Calculated properties

tetragonal VSiSb (P4/nmm), zirconium dopant on a vanadium site, substituted fraction x = 1/8; PBEsol; density of states within about 0.4 eV of the Fermi level: 0.336 states/eV per atom
Na2H6PtO6 (P-3), sheet, 1 layer; TASK; ionization energy: 4.95 eV
cubic FeRhPdZn (F-43m), (110) slab, film thickness 8.4 Å; r2SCAN; surface energy: 1.78 J/m2
TaS4 (C2/c); DD-RSH-CAM+SOC; calculated widest gap near the Fermi level: 1.471 eV; calculated gap between filled and empty levels: 1.471 eV
tetragonal MgYPt6 (P4/mmm), neutral platinum-on-yttrium antisite defect, 32-atom host supercell; PBEsol; density of states within about 0.4 eV of the Fermi level: 0.807 states/eV per atom
Ba2MgAu4Si3 (P-4m2), neutral N interstitial, 40-atom cell; PBEsol; density of states within about 0.4 eV of the Fermi level: 0.387 states/eV per atom
AgBSe2, germanium dopant on a boron site in a sheet, substituted fraction x = 1/8; mBEEF; ionization energy: 5.46 eV
orthorhombic SnS (P212121); r2SCAN; volume: 26.6 Å³/atom; vs expt.: SnS (Pnma): volume = 24.54 Å³/atom (diffraction)
rhombohedral CdAlSbTe (R3m); PBEsol; calculated widest gap near the Fermi level: 0.961 eV; calculated gap between filled and empty levels: 0.961 eV
1T-SiTe2 (P-3m1); rSCAN; density of states within about 0.4 eV of the Fermi level: 0.393 states/eV per atom
LiVTiSe4 (Cm), (010) surface, 8.7 Å film; PBEsol; net magnetic moment: 0.16 μB/atom
tetragonal Sr2SiO4 (I4/mmm); HSE06; mean electron effective mass: 0.53 m_e
monoclinic Pb4SnS2Se3 (Cm), (010) slab, film thickness 8.5 Å; PET-OMat-S (machine-learned potential); surface energy: 0.21 J/m2
orthorhombic NbWSSe3 (Pmn21), tellurium dopant on a sulfur site, substituted fraction x = 1/4; rVV10; density of states within about 0.4 eV of the Fermi level: 0.492 states/eV per atom
trigonal CaPb2Te3 (P-3m1), (10-10) slab, film thickness 11.8 Å; SOGGA; ionization energy: 4.74 eV
Sr2CoTaO6 (Fm-3m), K substituting for Sr, 1 in 8; HSE06 (remark: doubtful: the cells may be in different spin or electronic states, so their differences needn't come from the stated change); calculated widest gap near the Fermi level: 0.926 eV; calculated gap between filled and empty levels: 0.000 eV; net spin moment of the cell: 7 μB; largest spin moment on one atom: 2.014 μB
La2AgSi (P21/m); r²SCAN+rVV10; formation energy: -0.50 eV/atom
tetragonal Ru2Al3 (I4/mmm), tungsten dopant on a ruthenium site, substituted fraction x = 1/10; r²SCAN-L; density of states within about 0.4 eV of the Fermi level: 0.308 states/eV per atom
orthorhombic ordered Ga0.375Al0.625As (Pmm2), silicon dopant on a gallium site (site 1 of 2), substituted fraction x = 1/6; MS-PBEl; calculated widest gap near the Fermi level: 1.288 eV; calculated gap between filled and empty levels: 0.000 eV
HfZr2CN2 (I4/mmm); LDA; density of states within about 0.2 eV of the Fermi level: 0.268 states/eV per atom
fluorite-type AmO2; HSE06; largest spin moment on one atom: 4.929 μB
rhombohedral K2SrSnBr6 (R3), neutral potassium self-interstitial, 30-atom host supercell; r2SCAN; net spin moment of the cell: 1 μB; largest spin moment on one atom: 0.398 μB
Ca2Mg3Y (P4/mmm), (110) surface, 10.8 Å film; r2SCAN; work function: 3.31 eV
In2Al3Sb5 (I-4m2), (100) surface, 8.9 Å film; LDA (remark: doubtful: it includes the strain energy of another functional's geometry); surface energy: 0.62 J/m2
Sc2AsSe (P4/mmm), neutral Se-on-Sc antisite (next to 4 As and 2 Se), 32-atom cell; BEEF-vdW; density of states within about 0.4 eV of the Fermi level: 0.484 states/eV per atom
hexagonal Ba2PdCuP2 (P-6m2), (11-20) slab, film thickness 6.2 Å; HSE06 (remark: doubtful); work function: 2.94 eV
scheelite-type SrMoO4 (I41/a), hydrogen dopant on an oxygen site, 2.5% H-doped; r²SCAN+D3(BJ)-ATM; net spin moment of the cell: 1 μB
monoclinic CdMn2Br6 (C2/m); rev-vdW-DF2; net magnetic moment: 1.11 μB/atom
orthorhombic UBN (Cmcm), (100) slab, film thickness 5.3 Å; r²SCAN+SOC; work function: 3.46 eV
monoclinic Cs2HfCl4Br2 (C2/m), (100) slab, film thickness 19.1 Å; r²SCAN+SOC; calculated band gap: 4.08 eV
infinite-layer SrCuO2 (P4/mmm), Bi substituting for Cu, 1 in 8; PBEsol (remark: doubtful: the average over energy may be far from the value at the Fermi level itself, and can even change the other way); density of states within about 0.4 eV of the Fermi level: 0.167 states/eV per atom
YFePd6 (P4/mmm); r2SCAN; lattice constant a: 4.001 Å; lattice constant c: 7.897 Å